First-principles data

Q: What does DFT-PBE give for LaCu$_2$ in P6/mmm, #191 ([0001] axis strained by +2.4%, remaining dimensions unchanged)?
A: The D(E) averaged from about 0.2 eV below to about 0.2 eV above E$_F$ is 0.609 states/eV per atom, the avg. Fermi velocity v$_F$ is 5.418 10⁵ m/s, the total energy per atom referenced to zero strain is 3.264 meV per atom and the uniaxial stress (tension positive) is 2.008 GPa.

Q: What does DFT-r2SCAN give for W2Al3 in I4/mmm (on the lattice of Ru2Al3)?
A: The D(E) averaged from about 0.2 eV below to about 0.2 eV above E$_F$ is 0.751 states/eV per atom, the orientationally averaged unscreened plasma frequency is 5.798 eV, the bare in-plane plasma frequency ω$_p$,ab is 6.186 eV, the Drude plasma frequency for light polarized along c is 4.931 eV, the ρ$_{0λ}$ averaged over transport directions is 7.399 10⁻¹⁶ Ω m² and the in-plane ρ$_0$ × λ (⊥ c) is 6.477 10⁻¹⁶ Ω m².

Q: What does DFT-PBEsol give for AgCuAl2 in Pmm2?
A: The D(E) averaged from about 0.2 eV below to about 0.2 eV above E$_F$ is 0.246 states/eV per atom, the avg. Fermi velocity v$_F$ is 8.458 10⁵ m/s, the G$_{VRH}$ is 40.58 GPa, the Hill Young's modulus E$_H$ is 108.8 GPa, the orientationally averaged unscreened plasma frequency is 6.109 eV and the ρ$_{0λ}$ averaged over transport directions is 13.47 10⁻¹⁶ Ω m².

Q: What does r²SCAN+SOC give for A15 Mo$_3$Ga?
A: The D(E) averaged from about 0.2 eV below to about 0.2 eV above E$_F$ is 0.443 states/eV per atom.

Task: estimate the DFT-PBEsol result for LaAl$_4$ in I4/mmm, #139.
Answer: D(E) averaged from about 0.2 eV below to about 0.2 eV above E$_F$ 0.500 states/eV per atom, orientationally averaged unscreened plasma frequency 5.135 eV, bare in-plane plasma frequency ω$_p$,ab 4.922 eV, Drude plasma frequency for light polarized along c 5.537 eV, ρ$_{0λ}$ averaged over transport directions 12.67 10⁻¹⁶ Ω m² and in-plane ρ$_0$ × λ (⊥ c) 14.30 10⁻¹⁶ Ω m²

Q: What does DFT-PBEsol give for body-centered cubic potassium metal?
A: The D(E) averaged from about 0.2 eV below to about 0.2 eV above E$_F$ is 0.747 states/eV per atom, the avg. Fermi velocity v$_F$ is 8.189 10⁵ m/s, the G$_{VRH}$ is 1.29 GPa, the Hill Young's modulus E$_H$ is 3.46 GPa, the stiffness matrix element C11 is 4.19 GPa and the stiffness matrix element C12 is 3.49 GPa.
Measurements on it find a shear modulus of 1.3 GPa (bcc), a Young's modulus of 3.4 GPa, a C11 of 3.7 GPa (cubic, single crystal, 295 K) and a C12 of 3.18 GPa (single crystal, 298 K).

Q: What does DFT-r2SCAN give for rhombohedral elemental antimony in R$\bar{3}$m, #166 (biaxially strained by +2% in the (0001) plane) (remark: doubtful: the k-mesh, or the interpolation on it, may be too coarse)?
A: The D(E) averaged from about 0.2 eV below to about 0.2 eV above E$_F$ is 0.066 states/eV per atom.

Task: estimate the LDA (VWN) result for YRu$_2$Si$_2$ in I4/mmm, #139.
Answer: D(E) averaged from about 0.2 eV below to about 0.2 eV above E$_F$ 0.518 states/eV per atom

Q: What does DFT-PBEsol give for bcc strontium?
A: The D(E) averaged from about 0.2 eV below to about 0.2 eV above E$_F$ is 1.119 states/eV per atom, the avg. Fermi velocity v$_F$ is 2.897 10⁵ m/s, the G$_{VRH}$ is 7.11 GPa, the Hill Young's modulus E$_H$ is 17.94 GPa, the stiffness matrix element C11 is 15.25 GPa and the stiffness matrix element C12 is 11.13 GPa.
Measurements on Sr (α (A1), Fm-3m) find a Young's modulus of 15.7 GPa (298 K). Measurements on Sr (α (fcc), Fm-3m) find a shear modulus of 6.2 GPa.

Task: estimate the r²SCAN+rVV10 result for AgAl in R-3m.
Answer: D(E) averaged from about 0.2 eV below to about 0.2 eV above E$_F$ 0.252 states/eV per atom

Task: estimate the vdW-DF-C09 result for molybdenum in Im$\bar{3}$m, #229.
Answer: D(E) averaged from about 0.2 eV below to about 0.2 eV above E$_F$ 0.627 states/eV per atom and avg. Fermi velocity v$_F$ 7.969 10⁵ m/s

Task: estimate the PW91 result for CuAl2 in Cmcm.
Answer: D(E) averaged from about 0.2 eV below to about 0.2 eV above E$_F$ 0.340 states/eV per atom

Q: What does DFT-PBEsol give for HfVWC2 in R3m?
A: The D(E) averaged from about 0.2 eV below to about 0.2 eV above E$_F$ is 0.318 states/eV per atom, the G$_{VRH}$ is 155.4 GPa, the Hill Young's modulus E$_H$ is 387.2 GPa, the stiffness matrix element C11 is 465.3 GPa, the stiffness matrix element C12 is 111.0 GPa and the stiffness matrix element C13 is 163.2 GPa.

Task: estimate the DFT-PBE result for hexagonal hafnium diboride.
Answer: D(E) averaged from about 0.2 eV below to about 0.2 eV above E$_F$ 0.093 states/eV per atom

Q: What does DFT-PBE give for Pt$_7$Sb in Fm$\bar{3}$m, #225?
A: The D(E) averaged from about 0.2 eV below to about 0.2 eV above E$_F$ is 1.132 states/eV per atom.

Q: What does DFT (LDA) give for WSi in P$\bar{6}$m2, #187?
A: The D(E) averaged from about 0.2 eV below to about 0.2 eV above E$_F$ is 0.325 states/eV per atom and the avg. Fermi velocity v$_F$ is 4.905 10⁵ m/s.

Task: estimate the DFT-PBEsol result for CsCl-type MgPd.
Answer: D(E) averaged from about 0.2 eV below to about 0.2 eV above E$_F$ 0.427 states/eV per atom, orientationally averaged unscreened plasma frequency 7.574 eV and ρ$_{0λ}$ averaged over transport directions 8.031 10⁻¹⁶ Ω m²

Q: What does DFT-PBEsol give for TiCu in P3m1?
A: The D(E) averaged from about 0.2 eV below to about 0.2 eV above E$_F$ is 1.008 states/eV per atom, the avg. Fermi velocity v$_F$ is 2.014 10⁵ m/s, the stiffness matrix element C11 is 96.65 GPa, the stiffness matrix element C12 is 108.6 GPa, the stiffness matrix element C13 is 131.0 GPa and the stiffness matrix element C33 is 190.6 GPa.

Q: What does LAK give for Cu3Au-type Pt$_3$In?
A: The D(E) averaged from about 0.2 eV below to about 0.2 eV above E$_F$ is 0.748 states/eV per atom and the avg. Fermi velocity v$_F$ is 4.086 10⁵ m/s.

Q: What does DFT-PBEsol give for ordered Ta$_{0.5}$Nb$_{0.5}$Ge in P$\bar{6}$m2, #187?
A: The D(E) averaged from about 0.2 eV below to about 0.2 eV above E$_F$ is 0.878 states/eV per atom, the avg. Fermi velocity v$_F$ is 3.749 10⁵ m/s, the stiffness matrix element C11 is 148.6 GPa, the stiffness matrix element C12 is 160.9 GPa, the stiffness matrix element C13 is 19.27 GPa and the stiffness matrix element C33 is 401.7 GPa.

Q: What does DFT-PBE give for AlB2-type ZrB2 in P6/mmm?
A: The D(E) averaged from about 0.2 eV below to about 0.2 eV above E$_F$ is 0.103 states/eV per atom.

Task: estimate the DFT (LDA) result for rock salt scandium mononitride in Fm$\bar{3}$m, #225 (at a pressure of 6 GPa).
Answer: D(E) averaged from about 0.2 eV below to about 0.2 eV above E$_F$ 0.039 states/eV per atom

Task: estimate the DFT-PBEsol result for purple plague (AuAl$_2$) in Fm$\bar{3}$m, #225 (at a pressure of 2.5 GPa).
Answer: D(E) averaged from about 0.2 eV below to about 0.2 eV above E$_F$ 0.300 states/eV per atom, avg. Fermi velocity v$_F$ 10.90 10⁵ m/s, orientationally averaged unscreened plasma frequency 7.648 eV and ρ$_{0λ}$ averaged over transport directions 10.02 10⁻¹⁶ Ω m²

Q: What does DFT-r2SCAN give for Co$_2$ZrSi$_2$ in I4/mmm, #139?
A: The D(E) averaged from about 0.2 eV below to about 0.2 eV above E$_F$ is 0.448 states/eV per atom.

Task: estimate the DFT-PBE result for TaCo$_2$Al in P4/mmm, #123 (cell parameters taken from TaRu$_2$Al).
Answer: D(E) averaged from about 0.2 eV below to about 0.2 eV above E$_F$ 0.481 states/eV per atom, avg. Fermi velocity v$_F$ 3.069 10⁵ m/s, degree of spin polarisation around E$_F$ 56.75 % and highest spin magnetic moment among all atomic sites 1.053 μB
In the lab, unstrained TaCo2Al (Fm-3m) shows an ordered moment of 0.75 μB (for Co).

Q: What does DFT-PBEsol give for D022 NbAl3 in I4/mmm?
A: The D(E) averaged from about 0.2 eV below to about 0.2 eV above E$_F$ is 0.133 states/eV per atom, the G$_{VRH}$ is 110.8 GPa, the Hill Young's modulus E$_H$ is 260.5 GPa, the stiffness matrix element C11 is 258.4 GPa, the stiffness matrix element C12 is 101.2 GPa and the stiffness matrix element C13 is 50.43 GPa.

Q: What does BLYP give for rock-salt CdTe in Fm-3m?
A: The D(E) averaged from about 0.2 eV below to about 0.2 eV above E$_F$ is 0.453 states/eV per atom, the avg. Fermi velocity v$_F$ is 4.935 10⁵ m/s and the E − E$_{WZ}$ is 185.2 meV per atom.

Q: What does DFT-PBE give for body-centered tetragonal indium metal (biaxially strained by +0.5% in the (110) plane)?
A: The D(E) averaged from about 0.2 eV below to about 0.2 eV above E$_F$ is 0.446 states/eV per atom, the avg. Fermi velocity v$_F$ is 15.12 10⁵ m/s, the orientationally averaged unscreened plasma frequency is 10.66 eV, the ρ$_{0λ}$ averaged over transport directions is 7.031 10⁻¹⁶ Ω m² and the mean in-plane stress σ$_∥$ (positive = tensile) is 0.295 GPa.
Experiment gives unstrained In (I4/mmm) a plasma energy of 10.9 eV (unrestricted Drude plus two-Lorentz fit).

Q: What does DFT-PBEsol give for half-Heusler MgPtSb in F-43m?
A: The D(E) averaged from about 0.2 eV below to about 0.2 eV above E$_F$ is 0.409 states/eV per atom, the avg. Fermi velocity v$_F$ is 8.064 10⁵ m/s, the G$_{VRH}$ is 37.98 GPa, the Hill Young's modulus E$_H$ is 101.5 GPa, the stiffness matrix element C11 is 148.2 GPa and the stiffness matrix element C12 is 80.16 GPa.

Task: estimate the DFT-PBEsol result for Sc$_3$AlC in Pm$\bar{3}$m, #221 (cell parameters taken from Ti$_3$AlC).
Answer: D(E) averaged from about 0.2 eV below to about 0.2 eV above E$_F$ 0.332 states/eV per atom

Q: What does DFT (LDA) give for BaZn in Pm-3m?
A: The D(E) averaged from about 0.2 eV below to about 0.2 eV above E$_F$ is 0.730 states/eV per atom and the avg. Fermi velocity v$_F$ is 6.336 10⁵ m/s.

Task: estimate the DFT (LDA) result for MgCNi$_3$ in Pm$\bar{3}$m, #221 (biaxially strained by +2% in the (001) plane).
Answer: D(E) averaged from about 0.2 eV below to about 0.2 eV above E$_F$ 0.870 states/eV per atom